Computed values

CoGe₂ (cobalt digermanide) in Fm-3m; DFT-r2SCAN; V/N: 14.6 Å3/atom
Cu2SnTe3 in Imm2, +2% biaxial strain in the (010) plane; DFT-r2SCAN; lattice parameter a: 4.450 Å; lattice parameter b: 12.81 Å; c-axis lattice parameter: 6.203 Å; crystallographic density Dx: 5.904 g/cm^3; mean NN distance: 2.629 Å; distance from copper to the closest atom in its first coordination shell: 2.593 Å; vs measured: Cu2SnTe3 (Imm2): a = 4.274, b = 12.833 Å (powder XRD, on the paper's own axes); unstrained Cu2SnTe3 (cubic, F-43m): density = 6.29 g/cm³ (calculated from X-ray cell)
intermetallic TiRu₂AgAl₂ in Cmmm; DFT-r2SCAN; V/N: 14.3 Å3/atom
NiTe2 in Pa-3; OFR2 (remark: doubtful: it includes the strain energy of another functional's geometry); heat of formation: -0.20 eV atom⁻¹; vs measured: NiTe2 (P-3m1): formation enthalpy = -21 kcal/mol (298 K)
Ba3Pd3Zn3Ga2Si in Cm; DFT (LDA) (remark: doubtful: it includes the strain energy of another functional's geometry); heat of formation: -0.49 eV atom⁻¹
Hg₄SSeTe₂ in R3m; PET-OMat-S (machine-learned potential); V/N: 32.9 Å3/atom
antifluorite distrontium silicide; DFT-r2SCAN; lattice parameter a: 7.631 Å; crystallographic density Dx: 3.040 g/cm^3; mean NN distance: 3.304 Å; distance from strontium to the closest atom in its first coordination shell: 3.304 Å; distance from Sr to its farthest first-shell neighbor: 3.304 Å
CeScSi (cerium scandium silicide) in I4/mmm, (001) in-plane biaxial strain of -2%; DFT-PBEsol; lattice parameter a: 4.091 Å; c-axis lattice parameter: 15.76 Å; crystallographic density Dx: 5.366 g/cm^3; mean NN distance: 2.889 Å; distance from silicon to the closest atom in its first coordination shell: 2.815 Å; distance from Si to its farthest first-shell neighbor: 3.088 Å; vs measured: unstrained CeScSi (I4/mmm): a = 4.295, c = 15.78 Å (diffraction)
intermetallic V₅Pd in Cmmm, under 4.5 GPa pressure; rev-vdW-DF2; V/N: 13.1 Å3/atom
ordered InAs₀.₇₅Sb₀.₂₅ in R3m; DFT-r2SCAN; lattice parameter a: 4.399 Å; c-axis lattice parameter: 43.16 Å; crystallographic density Dx: 5.549 g/cm^3; mean NN distance: 2.665 Å; distance from arsenic to the closest atom in its first coordination shell: 2.638 Å; distance from As to its farthest first-shell neighbor: 2.676 Å
AlGaO₃SZn in P1; PBEsol+D3(BJ) (remark: doubtful: it includes the strain energy of another functional's geometry); heat of formation: -1.76 eV atom⁻¹
elpasolite Cs2KAlF6 in Fm-3m; DFT-PBEsol; V/N: 17.2 Å3/atom
MgK₂ZnF₆ (magnesium potassium zinc fluoride) in Fm-3m; GW (G0W0 from r2SCAN); theoretical band gap: 10.28 eV
Hg₃S₂SnTe₂ in P3m1, under 6 GPa pressure; DFT-r2SCAN; electronic DOS in a window of about ±0.2 eV centered on the Fermi energy: 0.137 states/eV per atom
LiRhTe₂ (lithium rhodium telluride) in R-3m; DFT-r2SCAN; lowest optical phonon frequency at Γ (imaginary shown as negative): 93.15 cm^-1
intermetallic TiIr₂Au in P4/mmm, in the TiIr₂Cu lattice; DFT-r2SCAN; electronic DOS in a window of about ±0.2 eV centered on the Fermi energy: 0.533 states/eV per atom; mean carrier speed at the Fermi energy: 4.550 10⁵ m/s; unscreened plasma energy averaged over polarisation directions: 5.065 eV; bare in-plane plasma frequency ωp,ab: 5.258 eV; Drude ħω_p (c-axis component): 4.657 eV; ρ0λ averaged over transport directions: 10.24 10⁻¹⁶ Ω m²
Be₄MgS₂Se₃ in Imm2; DFT-PBEsol; static εr: 8.2
HgO (mercury oxide) in P3₂21, (11-20) in-plane biaxial strain of +1.5%; BLYP+D3(BJ) (remark: without LO-TO splitting); highest-frequency Γ mode without LO–TO splitting: 556 cm^-1
Hf2MoPd in P4/mmm; PET-MAD-S 1.6 (machine-learned potential); V/N: 18.2 Å3/atom
SrPdAs (strontium palladium arsenide) in I4₁md; DFT-PBEsol; theoretical band gap: 0.00 eV
CN₃Ta₂V₂ in P3m1; MACE-MPA-0 (machine-learned potential); heat of formation: -0.78 eV atom⁻¹
AsPd₅Si in P4/mmm; DFT-PBEsol; crystallographic density Dx: 10.12 g/cm^3; mean NN distance: 2.554 Å; lattice parameter a: 3.902 Å; c-axis lattice parameter: 6.845 Å; mean distance between the Pd site and its first-shell neighbors: 2.692 Å
La₂TaVO₈ (lanthanum tantalum vanadium oxide) in I-4m2; DFT-r2SCAN; conduction-band effective mass: 1.72 m_0
AgCdGeNaO₄ in I-4, in the NaAgCdPbO₄ lattice; DFT-PBEsol; lowest optical phonon frequency at Γ (imaginary shown as negative): 26.69 cm^-1
intermetallic PtZn₂Ga in P4/mmm; DFT-r2SCAN; crystallographic density Dx: 11.06 g/cm^3; mean NN distance: 2.533 Å; lattice parameter a: 3.404 Å; c-axis lattice parameter: 5.126 Å; Pt-site bond length averaged over the 10 nearest neighbours: 2.683 Å
NiCuSn4 in P4/mmm, +1.2% shear strain between [110] and [001]; HSE12s; electronic DOS in a window of about ±0.2 eV centered on the Fermi energy: 0.342 states/eV per atom; E(ε) − E(0): 0.271 meV atom⁻¹; shear stress: 0.308 GPa
CsPbInCl₆ (cesium lead indium chloride) in P312; MACE-MPA-0 (machine-learned potential); lowest optical phonon frequency at Γ (imaginary shown as negative): 28.26 cm^-1
KInCl₄ (potassium indium chloride) in I4₁/a; HSE06+BSE; exciton binding energy (lowest direct state): 1.533 eV; spectral position of the lowest-energy bright exciton: 3.493 eV; n at 589 nm including e–h interaction: 1.779
Zn₄InGaO₇ (zinc indium gallium oxide) in P6₃/mmc, (0001)-plane biaxial strain: +2.4%, cell clamped out of plane; DFT-r2SCAN; static εr: 11.2
ScAuAg in I4mm; DFT-HSE06; electronic DOS in a window of about ±0.4 eV centered on the Fermi energy: 0.290 states/eV per atom
XeF₂ (xenon(II) fluoride) in I4/mmm, under 6 GPa pressure; rVV10; theoretical smallest valence-to-conduction band gap at the same k-point: 1.710 eV
AlB₂N₃ in Imm2; GW (G0W0 from r2SCAN); theoretical smallest valence-to-conduction band gap at the same k-point: 4.997 eV